- ZrTiPdSi<sub>3</sub> in Amm2, No. 38: PET-OMat-S (machine-learned potential) lowest q = 0 optical phonon frequency ν<sub>opt</sub> (minus sign if imaginary) 108.2 cm^-1
- CSi3 in P3m1, -2.4% uniaxial strain along [0001]: Tersoff (force field) strain energy E<sub>s</sub> 7.720 meV/atom, tension-positive uniaxial stress -7.130 GPa
- Ti2PBr in P-6m2, +1% biaxial strain in the (0001) plane: DFT-PBE electronic DOS in a window of about ±0.2 eV centered on the Fermi energy 0.711 states/eV per atom, average electron speed at the Fermi level 2.079 10⁵ m/s, strain energy E<sub>s</sub> 1.704 meV/atom, mean in-plane stress (negative in compression) 1.623 GPa
- WSO6 in P4/mmm: DFT-PBEsol volume per atom 12.1 Å³ per atom
- Ca<sub>2</sub>CuO<sub>2</sub>Cl<sub>2</sub> in I4/mmm, No. 139, ε<sub>biax</sub> = +2.4% in the (001) plane: DFT (r2SCAN) volume per atom 16.4 Å³ per atom; vs measured: unstrained Ca2CuO2Cl2 (I4/mmm): volume = 15.99 Å³/atom (diffraction)
- Mn<sub>3</sub>GaN in Pm-3m, No. 221, ε<sub>biax</sub> = -0.8% in the (001) plane: DFT (r2SCAN) electronic DOS in a window of about ±0.2 eV centered on the Fermi energy 0.742 states/eV per atom, degree of spin polarisation around E<sub>F</sub> -33.69 %, largest on-site spin moment 2.832 μ_B; vs measured: unstrained Mn3GaN (cubic, Pm-3m): ordered moment = 2.34 μB (for Mn, 4.2 K)
- MnFeCo3Ni3 in Pmm2, on the lattice of MnFePd3Ni3: DFT-PBEsol average nearest-neighbor distance 2.564 Å, ⟨d<sub>NN</sub>⟩ (Co site, 12-fold coordination) 2.609 Å
- ordered GaP<sub>0.8</sub>As<sub>0.2</sub> in I-4m2, No. 119: PET-OMAD-S (machine-learned potential) volume per atom 20.6 Å³ per atom
- La<sub>5</sub>YO<sub>9</sub> in P3m1, No. 156, ε<sub>biax</sub> = -1.5% in the (11-20) plane: DFT-PBE volume per atom 16.0 Å³ per atom
- ordered Sc<sub>0.8</sub>Ga<sub>0.2</sub>N in R-3m, No. 166: SevenNet-l3i5+D3(BJ) (machine-learned potential) volume per atom 10.9 Å³ per atom
- perovskite BaSnO<sub>3</sub>: PET-OMAD-S+D3(BJ) (machine-learned potential) volume per atom 13.8 Å³ per atom; vs measured: volume = 13.87 Å³/atom (diffraction)
- InB<sub>2</sub>N<sub>3</sub> in Cmc2<sub>1</sub>, No. 36, ε<sub>biax</sub> = -1.5% in the (100) plane: PET-OMAD-S (machine-learned potential) lowest q = 0 optical phonon frequency ν<sub>opt</sub> (minus sign if imaginary) 94.42 cm^-1
- ordered Ba<sub>0.5</sub>Sr<sub>0.5</sub>Zr<sub>0.5</sub>Ti<sub>0.5</sub>O<sub>3</sub> in F-43m, No. 216, ε<sub>biax</sub> = +2% in the (001) plane: DFT (r2SCAN) volume per atom 13.8 Å³ per atom
- AlTaC<sub>2</sub> in P3m1, No. 156, keeping the AlVC<sub>2</sub> lattice: DFT-PBEsol average nearest-neighbor distance 1.974 Å, mean distance between the Ta site and its first-shell neighbors 2.025 Å
- perovskite KNiF<sub>3</sub>, uniaxially strained by +2.4% along [110]: PBE+U magnetic moment per atom 0.00 μB per atom
- TeSe<sub>5</sub> in C2, No. 5: PBE+D3(BJ) volume per atom 25.5 Å³ per atom